compound, symmetry, system, theory, remark, result, lab value
GeSi5N8, "R-3m, rhombohedral", +0.75% biaxial strain in the (0001) plane, mBJ, -, computed direct band gap 3.730 eV, -
InGaBi2, "P3m1, trigonal", -, PET-OMAD-S (machine-learned potential), without LO-TO splitting, highest-frequency Γ mode without LO–TO splitting 165 cm⁻¹, -
KRbH2O2, Amm2, at 6 GPa, PBE, -, average volume per atom 13.7 Å^3/atom, -
RbScCo2F10, Pmma, -, r2SCAN, -, net magnetization 0.00 μB per atom, -
LaMnZn2, "P4/mmm, tetragonal", spins alternating (100) planes, PW91, -, computed band gap 0.00 eV, -
CdZnIn4O8, "F-43m, cubic", -, SevenNet-0 (machine-learned potential), -, B_0 131 GPa, -
GaAlP2, "Cm, monoclinic", +0.8% biaxial strain in the (001) plane, PBE, -, average volume per atom 21.2 Å^3/atom, -
RuRhAl2, "Fm-3m, cubic", -, PBE, -, density of states within about 0.2 eV of the Fermi energy 0.292 states/eV per atom; average Fermi velocity 7.959 10⁵ m/s; E − E(P2/m) -3.52 meV atom⁻¹, -
ScGa3O6, Cm, +2% biaxial strain in the (001) plane, PBEsol, -, E_strained − E_unstrained 8.139 meV atom⁻¹; mean biaxial stress (tension positive) 6.087 GPa, -
tetragonal Mo2B, -, -1% biaxial strain in the (001) plane, MACE-MPA-0 (machine-learned potential), -, average volume per atom 11.9 Å^3/atom, unstrained Mo2B (I4/mcm): volume 12.15 Å³/atom (diffraction)
4H-SiC, P63mc, -3% biaxial strain in the (0001) plane, PBE+D3, -, computed direct band gap 3.287 eV, "unstrained SiC (cubic, F-43m): smallest direct gap 6.0 eV (300 K)"
RbCuMnN2, "P-4m2, tetragonal", at 6 GPa, LDA, -, computed band gap 0.00 eV, -
rhombohedral LaFeO3, -, -, PBE, doubtful, effective mass of electrons 1.78 m₀, -
InGaSb2, "P3m1, trigonal", -, PBE, without LO-TO splitting, highest-frequency Γ mode without LO–TO splitting 195 cm⁻¹, -
NbP, Pnma, -, PBEsol, -, longest Nb–neighbour distance in the first coordination sphere 2.663 Å, -
Ag3Pd3Sn2, P-6m2, -, r2SCAN, -, formation enthalpy -0.21 eV/atom, -
cubic BaZrO3, "Pm-3m, cubic", -2.4% uniaxial strain along [001], PBE0@PBE, -, computed direct band gap 5.874 eV, "unstrained BaZrO3 (cubic perovskite, Pm-3m): smallest direct gap 4.89 eV (UV-visible transmittance)"
CdZnSnO4, "Pmma, orthorhombic", -0.8% biaxial strain in the (001) plane, vdW-DF-cx, -, computed direct band gap 0.418 eV, -
Cs2S3, "Cmc21, orthorhombic", -2% biaxial strain in the (010) plane, PBEsol, -, E_strained − E_unstrained 1.898 meV atom⁻¹; mean biaxial stress (tension positive) -0.370 GPa, -
HfTiV2O8, "Pm, monoclinic", -, PBEsol, -, unit cell dimension a 5.867 Å; lattice parameter b 3.801 Å; cell length c 8.937 Å; density ρ 3.801 g/cm³; mean NN distance 1.829 Å; β angle of the conventional unit cell 90.63 degrees, -
Cd2Bi2Te5, "P-3m1, trigonal", -, LDA, -, minimum optical phonon frequency ω_min at the Γ point (imaginary modes negative) 21.27 cm⁻¹, -
MnFeNi2, "Pmmm, orthorhombic", -2% biaxial strain in the (100) plane, RPBE, -, computed band gap 0.00 eV, -
Hg5Se2Te3, R3m, -, Stillinger-Weber (force field), without LO-TO splitting, highest-frequency Γ mode without LO–TO splitting 205 cm⁻¹, -
beta-SnSe, -, +1% biaxial strain in the (010) plane, LDA, without LO-TO splitting, highest-frequency Γ mode without LO–TO splitting 171 cm⁻¹, -